{"formula": "Cu2ZnGeS4", "sg": "Ama2", "xc": "HSE06", "calculated direct band gap [eV]": 1.682, "median optical excitation energy [eV]": 6.849, "expt.": "Cu2ZnGeS4 (Pmn21): smallest direct gap 2.38 eV (300 K, electrolyte electroreflectance)"}
{"formula": "tetragonal Sr₃Sc₂O₆", "sg": "I4/mmm, No. 139", "case": "+2.25% shear strain between [100] and [001]", "xc": "optB88-vdW", "calculated direct band gap [eV]": 2.610}
{"formula": "Mg2ZrSnO6", "sg": "R3", "xc": "PBEsol", "calculated direct band gap [eV]": 4.035}
{"formula": "C14H8Se2", "sg": "P21/c", "case": "+2% biaxial strain in the (100) plane", "xc": "B3PW91", "calculated direct band gap [eV]": 3.631}
{"formula": "Sr3HfTiO7", "sg": "I4mm", "case": "+2.25% biaxial strain in the (110) plane, other dimensions held", "xc": "PBE0", "calculated direct band gap [eV]": 4.235}
{"formula": "lithium niobite (LiNbO₂)", "case": "-3% uniaxial strain along [1-100]", "xc": "LDA (VWN)", "calculated direct band gap [eV]": 1.465}
{"formula": "tetragonal Zn₂SnSiAs₄", "sg": "I-4, No. 82", "xc": "PBEsol", "calculated direct band gap [eV]": 0.484}
{"formula": "C5H12Cl2N2Pd", "sg": "P212121", "case": "at 3 GPa", "xc": "B3LYP", "calculated direct band gap [eV]": 4.068}
{"formula": "BaSr2CaS4", "sg": "Cmmm", "case": "-3% biaxial strain in the (001) plane", "xc": "WC", "calculated direct band gap [eV]": 1.975}
{"formula": "C10H6N4O4", "sg": "Fmmm", "case": "at 0.5 GPa", "xc": "r²SCAN+D3(BJ)-ATM", "calculated direct band gap [eV]": 2.152}
{"formula": "PbIBr2", "sg": "C2/m", "xc": "r²SCAN+D3(BJ)", "calculated direct band gap [eV]": 0.885}
{"formula": "BaYLiTe3", "sg": "P21/m", "case": "on the lattice of BaYLiSe3", "xc": "HSE06", "calculated direct band gap [eV]": 1.022, "hole effective mass (harmonic mean over directions) [mₑ]": 0.461}
{"formula": "orthorhombic Pb₃O₄", "sg": "Pbam, No. 55", "case": "-0.5% biaxial strain in the (001) plane", "xc": "HSE12s", "calculated direct band gap [eV]": 2.722, "hole effective mass (harmonic mean over directions) [mₑ]": 0.621}
{"formula": "orthorhombic SnGe₂", "sg": "C222₁, No. 20", "xc": "r2SCAN", "calculated direct band gap [eV]": 0.379}
{"formula": "RbYbSe2", "sg": "P63/mmc", "xc": "LAK", "remark": "4f levels left out", "calculated direct band gap [eV]": 3.338}
{"formula": "monoclinic Sr₂GeF₈", "sg": "C2/m, No. 12", "xc": "HSE06", "calculated direct band gap [eV]": 7.593}
{"formula": "cytosine monohydrate (C₄H₇N₃O₂)", "sg": "P2₁/c, No. 14", "xc": "LDA", "calculated direct band gap [eV]": 3.170}
{"formula": "monoclinic LaYTa₂O₈", "sg": "P2, No. 3", "xc": "r²SCAN+rVV10", "calculated direct band gap [eV]": 4.681}
{"formula": "triclinic Zn₆S₂Te₃Se", "sg": "P1, No. 1", "case": "at 2 GPa", "xc": "r²SCANh", "calculated direct band gap [eV]": 2.357}
{"formula": "β-SnSe", "xc": "AK13", "calculated direct band gap [eV]": 1.048, "expt.": "SnSe (orthorhombic layered, Pnma): smallest direct gap 1.06 eV (single crystal, 300 K, spectroscopic ellipsometry)"}
{"formula": "tetragonal Na₂SnBrI₃", "sg": "I4mm, No. 107", "xc": "PBEsol+D3(BJ)", "calculated direct band gap [eV]": 0.905}
{"formula": "CsZnP", "sg": "P-6m2", "case": "-2.4% uniaxial strain along [1-100], other dimensions held", "xc": "r2SCAN", "calculated direct band gap [eV]": 1.086}
{"formula": "In3GaAsSb3", "sg": "Pm", "xc": "HSE06", "calculated direct band gap [eV]": 0.170}
{"formula": "monoclinic Ru₇Si₂O₁₂", "sg": "C2/c, No. 15", "xc": "HISS", "remark": "doubtful", "calculated direct band gap [eV]": 0.516}
{"formula": "trigonal Ba₂H₃Br", "sg": "P-3m1, No. 164", "xc": "HSE06", "calculated direct band gap [eV]": 3.460}
{"formula": "orthorhombic CsGaTe₂", "sg": "Ama2, No. 40", "xc": "r²SCANh", "calculated direct band gap [eV]": 2.379}
{"formula": "Al3PAsSb", "sg": "P3m1", "case": "on the lattice of Ga3PAsSb", "xc": "HSEsol", "calculated direct band gap [eV]": 1.250}
{"formula": "RbPbRhF6", "sg": "F-43m", "case": "at 2 GPa", "xc": "GLLB-SC", "calculated direct band gap [eV]": 4.024}
{"formula": "trigonal ScGeIO₆", "sg": "P312, No. 149", "case": "on the lattice of ScPbIO6", "xc": "M05", "calculated direct band gap [eV]": 4.451, "median optical excitation energy [eV]": 9.366}
{"formula": "KNaTl2Cl8", "sg": "I-4", "xc": "PBEsol", "calculated direct band gap [eV]": 2.137}
{"formula": "orthorhombic GaAlPAs", "sg": "Pmm2, No. 25", "case": "+0.75% biaxial strain in the (100) plane", "xc": "DD-RSH-CAM", "calculated direct band gap [eV]": 2.110}
{"formula": "Sr2CdZnO2S2", "sg": "P3m1", "case": "on the lattice of Ba2CdZnO2S2", "xc": "GLLB-SC", "calculated direct band gap [eV]": 3.518}